DFT results

PBE run on Ga5InP6 (Cm), biaxially strained by +3% in the (001) plane (remark: doubtful) finished: mean high-frequency relative permittivity = 11.48, n∞ (orientational average) = 3.388
PBEsol run on LiGaS2 (P3m1) (remark: doubtful) finished: mean high-frequency relative permittivity = 5.320
PBEsol+D3(BJ) run on RbBr (Pm-3m), +1% biaxial strain in the (001) plane finished: mean high-frequency relative permittivity = 3.092, n∞ (orientational average) = 1.758, birefringence n∥ − n⊥ relative to the optic axis = 0.000 [experiment: unstrained RbBr (Fm-3m): electronic permittivity 2.34, refractive index 1.553 (powder, at 589 nm, grain immersion in white light)]
PBEsol run on NaCl-type lithium hydride finished: mean high-frequency relative permittivity = 4.716 [experiment: electronic permittivity 3.61]
PBE run on strontium chloride (SrCl2) (P4_2/mnm) finished: mean high-frequency relative permittivity = 2.547, n∞ (orientational average) = 1.596, birefringence n∥ − n⊥ relative to the optic axis = 0.034 [experiment: SrCl2 (Fm-3m): electronic permittivity 2.86 (Lorentz-oscillator analysis of infrared reflectivity), refractive index 1.6]
r²SCAN+D3(BJ)-ATM run on cubic BAs (F-43m) finished: mean high-frequency relative permittivity = 9.283, n∞ (orientational average) = 3.047, birefringence n∥ − n⊥ relative to the optic axis = 0.000 [experiment: refractive index 3.29 (at 657 nm, Fabry-Perot interference)]
AM05 run on matlockite (PbFCl) (P4/nmm) finished: mean high-frequency relative permittivity = 4.661, n∞ (orientational average) = 2.159, birefringence n∥ − n⊥ relative to the optic axis = -0.134 [experiment: refractive index 2.1 (matlockite, at 589 nm)]
PBE run on In2Sc2YN5 (Immm), biaxially strained by -0.8% in the (001) plane (remark: doubtful) finished: mean high-frequency relative permittivity = 10.09, n∞ (orientational average) = 3.177
PBEsol run on Co2TiZrSb2 (P-4m2) (remark: doubtful) finished: mean high-frequency relative permittivity = 19.22, n∞ (orientational average) = 4.385
PBE+D3(BJ) run on SnO2 (P63mc), +4.5% biaxial strain in the (0001) plane, other dimensions held (remark: doubtful) finished: mean high-frequency relative permittivity = 4.786 [experiment: unstrained SnO2 (rutile, P42/mnm): electronic permittivity 3.9]
PBEsol run on ZnCa2N2 (I4/mmm), biaxially strained by +2.4% in the (001) plane (remark: doubtful) finished: mean high-frequency relative permittivity = 6.372, n∞ (orientational average) = 2.524
PBEsol run on MgCdTe2 (P3m1), +1.5% biaxial strain in the (0001) plane, other dimensions held (remark: doubtful) finished: mean high-frequency relative permittivity = 6.987
PBE run on TiSiC2 (P6_3mc) (remark: doubtful) finished: mean high-frequency relative permittivity = 12.76, n∞ (orientational average) = 3.573
PBE run on B3 zinc oxide (remark: doubtful) finished: mean high-frequency relative permittivity = 6.100 [experiment: ZnO (wurtzite, P63mc): electronic permittivity 3.75]
PBEsol run on wurtzite AlSb (P63mc), +1.6% biaxial strain in the (0001) plane (remark: doubtful) finished: mean high-frequency relative permittivity = 11.98, n∞ (orientational average) = 3.461 [experiment: unstrained AlSb (F-43m): refractive index 3.4 (approximate); unstrained AlSb (zincblende, F-43m): electronic permittivity 10.24 (from refractive index)]
PBE run on AlGa2As3 (I-4m2) (remark: doubtful) finished: mean high-frequency relative permittivity = 13.72